DFT results

Within r2SCAN, Zn3PdAg intermetallic (C2/c) (under 7.5 GPa) is found to have a V/N of 13.9 A^3/atom.
Within PBEsol, PdAu5 (Cmmm) (remark: without LO-TO splitting) is found to have an ω_max(Γ) of 169 1/cm.
KSrI3 (Cmcm) (at 4 GPa) was studied in TASK, where its theoretical lowest direct bandgap equals 5.443 eV.
NiIn2 intermetallic (I4/mcm) was studied in PBEsol, where its ΔH_f equals -0.15 eV atom⁻¹.
TiHfS3Se (P3m1) was studied in MGGAC, where its theoretical lowest direct bandgap equals 0.666 eV.
Hf2SnS3Se3 (P3m1) ((0001)-plane biaxial strain: -3%) was studied in HSE06+D3(BJ), where its V/N equals 21.4 A^3/atom.
When unstrained AgAlS2 (I-42d) is measured, the band gap is 3.13 eV (single crystal, room-temperature gap). silver aluminum sulfide (AgAlS2) (P3m1) ((10-10)-plane biaxial strain: +0.5%) was studied in HSE06, where its theoretical band gap equals 2.78 eV.
Within WC, In2S3 (R-3c) is found to have a lowest q = 0 optical phonon frequency ν_opt (minus sign if imaginary) of 58.16 1/cm.
potassium lutetium oxide (KLuO2) (P6_3/mmc) (strained +6.75% in shear between [1-100] and [11-20]) was studied in r2SCAN, where its energy difference ΔE with respect to the unstrained lattice equals 17.15 meV atom⁻¹ and its σ_shear equals 5.342 GPa.
RbPS3 (Immm) was studied in r2SCAN, where its ΔH_f equals -0.84 eV atom⁻¹.
Hf2PdGa intermetallic (Fm-3m) was studied in PBEsol, where its ΔH_f equals -0.46 eV atom⁻¹.
Within HSE06, ScNb2Zn intermetallic (P4/mmm) (remark: doubtful) is found to have an average Fermi velocity of 3.405 10⁵ m/s.
Within MACE-MPA-0 (machine-learned potential), YTi2N3 (P-3m1) is found to have an elastic modulus C44 of 157.4 GPa, an isotropic Poisson ratio (VRH) of 0.245, an aggregate compressional wave velocity V_P of 8.695 km s⁻¹, a polycrystalline shear wave velocity of 5.056 km s⁻¹ and a Debye temperature from elastic constants of 750.5 K.
Within PBEsol, magnesium niobium oxide (Mg2Nb2O7) (C2/m) is found to have a V/N of 13.4 A^3/atom.
SrPdP (I41md) (-1.5% uniaxial strain along [100]) was studied in HSE06, where its V/N equals 21.5 A^3/atom.
Pt4S7Te (R3m) was studied in LDA, where its conduction-band effective mass equals 0.56 m_0.
BAlN2 (R3m) was studied in PBEsol, where its ρ_calc equals 3.348 g/cc, its mean nearest-neighbour distance equals 1.654 Å, its unit-cell parameter a equals 2.843 Å, its cell length c equals 27.98 Å and its mean distance between the boron site and the 4 closest atoms equals 1.673 Å.
cobalt rhodium arsenide (CoRh3As4) (Pm) was studied in r2SCAN+rVV10, where its V/N equals 14.9 A^3/atom.
Within LDA, Ca2PdRh (Fm-3m) (on the lattice of Ca2PdAu) is found to have a density of states within about 0.2 eV of the Fermi energy of 0.398 states/eV per atom.
TiCoZn intermetallic (Cmcm) was studied in r2SCAN+rVV10, where its V/N equals 13.1 A^3/atom.
Within HSE06, scandium tin carbide (Sc6Sn2C) (Fm-3m) (lattice parameters set to Sc6Sn2O values) is found to have a theoretical band gap of 0.00 eV.
calcium indium germanide (Ca3In2Ge) (Cmmm) was studied in r2SCAN+rVV10, where its ΔH_f equals -0.61 eV atom⁻¹.
Within PBEsol, Y6C3SeS2 (C2/m) is found to have a ΔH_f of -1.33 eV atom⁻¹.
LaIr3Pt2 (P6/mmm) (on the lattice of LaIr3Ni2) was studied in PBEsol, where its density of states within about 0.2 eV of the Fermi energy equals 0.692 states/eV per atom, its free-carrier plasma energy averaged over all directions equals 5.356 eV, its Drude plasma frequency for light polarized in the basal plane equals 5.150 eV, its intraband plasma frequency ω_p (E ∥ c) equals 5.746 eV, its direction-averaged resistivity scaling figure of merit (ρ_0λ) equals 9.722 10⁻¹⁶ Ω m² and its ρ_0λ within the basal plane equals 9.864 10⁻¹⁶ Ω m².